Calculated properties

Calculations on SbS<sub>2</sub> (space group C2/m) with GW (G0W0 from r2SCAN) yield a computed band gap of 1.4 eV.

Calculations on a film with its surfaces parallel to the (110) planes of Sc<sub>2</sub>HfGa intermetallic (~9 Å thick, indexed on the ordered crystal's axes) with DFT (LDA) yield a computed band gap of 0.0 eV.

With HSEsol, we obtain for ordered In<sub>0.8</sub>Al<sub>0.2</sub>P (100) (space group I-4m2) (d<sub>slab</sub> = 8.2 Å) a computed band gap of 1.9 eV. Measurements on In0.8Al0.2P (P63mc) find a band gap of 1.8 eV (nanostructure, 300 K, broad cathodoluminescence peak assigned to the shell).

With r2SCAN+rVV10, we obtain for Mo<sub>3</sub>Ir<sub>2</sub>Ni intermetallic (space group Amm2) a computed band gap of 0.0 eV.

Calculations on the (101) face of Hf<sub>4</sub>FePt intermetallic (space group P4/mcc) (d<sub>slab</sub> = 8.3 Å) with hybrid DFT (HSE06) yield a computed band gap of 0.0 eV.

Calculations on the (001) surface of Zr2O (space group P42/mnm) (4.9 Å film) with r2SCAN+D3(BJ)-ATM yield a computed band gap of 0.0 eV.

Calculations on the (11-20) face of W<sub>2</sub>RuIr<sub>4</sub>Cu intermetallic (space group P3m1) (d<sub>slab</sub> = 5.5 Å) with hybrid DFT (HSE06) yield a computed band gap of 0.0 eV.

Calculations on a free-standing 2D crystal of Mo<sub>2</sub>SSe<sub>2</sub>Te (space group Cm) (number of layers: 2) with r2SCAN+rVV10 yield a computed band gap of 1.3 eV.